Calculated properties

GeSb2Se2Te2, P substituting for Te (site 1 of 2) in a sheet, 1 in 8; rVV10; lattice constant a: 4.134 Å; height between the outermost atoms: 11.04 Å; mean distance from the doped site to its 3 nearest neighbours: 2.677 Å; change in area per atom: -2.179 %
LiF (lithium fluoride), (001)-oriented surface, 10.0 Å thick layer; PET-OMAD-S+D3(BJ) (machine-learned potential); surface energy: 0.72 J/m² [observed: LiF (Fm-3m): surface energy = 0.34 J/m² (single crystal)]
NaLuS<sub>2</sub> (sodium lutetium sulfide) (R-3m); HSE06@PBE; calculated widest gap near the Fermi level: 3.288 eV; calculated gap between filled and empty levels: 3.288 eV
Ta<sub>2</sub>NbC<sub>3</sub> (tantalum niobium carbide) (Immm), (001)-oriented surface, 4.8 Å thick layer; DFT (PBEsol); surface energy: 3.97 J/m²
IrPtGe<sub>2</sub> (iridium platinum germanide) (Pmn2<sub>1</sub>), (100)-oriented surface, 3.7 Å thick layer; DFT (PBEsol); density of states within about 0.2 eV of the Fermi level: 0.710 states/eV per atom
ordered Sn<sub>0.375</sub>Si<sub>0.125</sub>Ge<sub>0.5</sub> (P3m1), neutral Sn vacancy (site 3 of 3), 32-atom cell, μ<sub>i</sub> = μ<sub>i</sub>(pure element); r²SCAN+rVV10 (remark: doubtful: it includes the strain energy of another functional's geometry); defect formation energy: 3.25 eV
Bi2Sb2SeSTe4, two-dimensional (2D) nanosheet; DFT (r2SCAN) (remark: doubtful); ionization potential: 5.04 eV
orthorhombic SnCd<sub>2</sub>O<sub>4</sub> (010), 10.0 Å thick layer; PET-MAD-S 1.6 (machine-learned potential); surface energy: 1.08 J/m²
Na<sub>3</sub>HF<sub>2</sub> (001) (C2/m), 6.3 Å thick layer; DFT (PBEsol) (remark: doubtful: it includes the strain energy of another functional's geometry); surface energy: 0.39 J/m²
CdMgSSe (R3m), Br incorporated on the S sublattice, 1 out of 7; DFT (PBEsol); substitution energy: 0.87 eV
ordered CdS<sub>0.5</sub>Se<sub>0.5</sub> (11-20) (P3m1), 6.3 Å thick layer; DFT (PBEsol); ionization potential: 5.95 eV
ordered Hf<sub>0.75</sub>Ti<sub>0.25</sub>S<sub>2</sub>, 2D sheet; SCAN; ionization potential: 6.59 eV
skippenite (Bi<sub>2</sub>Se<sub>2</sub>Te) (R-3m); HSE06@PBE; calculated band gap: 0.95 eV [observed: Bi2Se2Te (alloy, R-3m): band gap = 0.25 eV (ARPES at 10-80 K)]
YScInN<sub>3</sub> (yttrium scandium indium nitride) (I4mm), (110)-oriented surface, 4.7 Å thick layer; DFT (LDA); electron affinity: 3.37 eV
SiO<sub>2</sub> (010) (Pna2<sub>1</sub>), 10.6 Å thick layer; hybrid DFT (HSE06); calculated smallest direct gap: 5.525 eV [observed: bulk SiO2 (P42/mnm): optical gap = 8.75 eV (single crystal, 290 K, optical absorption threshold)]
Sc5InN6 (P2/m), neutral Sc vacancy (site 2 of 3), 24-atom cell, from the pure elements; DFT (r2SCAN); defect formation energy: 10.14 eV
wurtzite AlP (10-10) (P6<sub>3</sub>mc), 10.0 Å thick layer; DFT (r2SCAN); ionization potential: 5.97 eV
cubic perovskite PbCsBr<sub>3</sub>; DFT (r2SCAN); hole mass (harmonic mean over directions): 0.178 m_e [observed: PbCsBr3 (Pnma): hole mass = 0.24 m_e (single crystal, angle-resolved photoelectron spectroscopy)]
Mg<sub>2</sub>CdO<sub>3</sub> (magnesium cadmium oxide) (I4/mmm), (110)-oriented surface, 8.9 Å thick layer; PBE0@PBE; ionization potential: 6.15 eV
Hf<sub>2</sub>Au intermetallic (I4/mmm), neutral Au vacancy, -0.75% biaxial (001) strain, 27-atom supercell, Hf-rich conditions; DFT (r2SCAN); defect formation energy: 0.93 eV
NbMoN<sub>2</sub> (niobium molybdenum nitride) (P6<sub>3</sub>/mmc), neutral Nb-on-Mo antisite defect, 32-atom cell, μ<sub>i</sub> = μ<sub>i</sub>(pure element); DFT (PBE); defect formation energy: -1.33 eV
NbW<sub>2</sub>MoS<sub>8</sub> (niobium tungsten molybdenum sulfide) (P3m1), neutral S vacancy (site 7 of 8), 36-atom supercell; PBE+D3(BJ); density of states within about 0.4 eV of the Fermi level: 0.204 states/eV per atom
ordered Sn<sub>0.5</sub>Ge<sub>0.5</sub>O (P4/nmm), neutral O vacancy (next to 4 Ge), 32-atom supercell; r²SCAN+rVV10; calculated gap between filled and empty levels: 0.178 eV
GeSiO4 (Pmn21); HSE06@PBE; calculated smallest direct gap: 4.861 eV